KAsF6 (space group Fm-3m)
functional: PBE0
net magnetization: 0.0 μB per atom

GdLuO₃ (space group Pnma, #62)
functional: DFT-PBE
largest local moment: 6.78 Bohr magnetons
saturation magnetisation μ_0M_s: 0.00 T
energetic preference for ferromagnetism over the lowest-lying alternative ordering: -2 meV per magnetic atom

ordered Ba₀.₅Sr₀.₅S (space group P4/mmm, #123)
functional: r²SCANh
enthalpy of formation: -2.4 eV atom⁻¹

double perovskite Ba₂MnMoO₆
functional: DFT-r2SCAN
μ_0M (r2SCAN): 0.00 T

RbGe3AsS5 (space group P1)
functional: r²SCAN+rVV10
enthalpy of formation: -0.6 eV atom⁻¹

TlTaSe₃ (space group P6₃mc, #186)
functional: DFT-HSE06
enthalpy of formation: -0.7 eV atom⁻¹

YPd4AuAl2 (space group I4/mmm)
functional: DFT-r2SCAN
net magnetization: 0.0 μB per atom

YUB₈ (space group Cmmm, #65)
functional: DFT-r2SCAN
net magnetization: 0.0 μB per atom

Mo₅Re₂C₅ (space group P6̄m2, #187)
functional: DFT-r2SCAN
mean atomic volume: 11 Å^3/atom

KCoO₂ (space group P3₁21, #152)
functional: r²SCAN linear response
spin-wave bandwidth (linear response): 138 meV
Curie-Weiss temperature from linear response: -850 K
spin-wave velocity (linear response): 43.3 km s⁻¹

Ca2BN2(N3) (space group R-3m)
functional: DFT-r2SCAN
density ρ: 2.17 g/cm³
energy above the lowest-energy combination of other phases: 34 meV/atom
E_coh per atom: 5.14 eV atom⁻¹

TaB (space group Fm3̄m, #225)
functional: DFT-PBE
mean atomic volume: 12 Å^3/atom
expt.: TaB (Cmcm): volume 11.21 Å³/atom (diffraction)

corundum-type Mg₄Ta₂O₉
functional: DFT-r2SCAN
density ρ: 6.20 g/cm³
energy above the lowest-energy combination of other phases: -28 meV/atom
E_coh per atom: 6.32 eV atom⁻¹

Ba₂TcO₄ (space group I4/mmm, #139)
functional: DFT-HSE06
computed band gap: 2.9 eV

Ba₂AsO (space group I4/m, #87)
functional: r²SCAN+rVV10
density ρ: 5.48 g/cm³
energy above the lowest-energy combination of other phases: 8 meV/atom
E_coh per atom: 4.67 eV atom⁻¹

SnSe (space group I4mm, #107)
functional: r²SCAN+rVV10
mean atomic volume: 27 Å^3/atom
expt.: SnSe (Fm-3m): volume 27.27 Å³/atom (diffraction)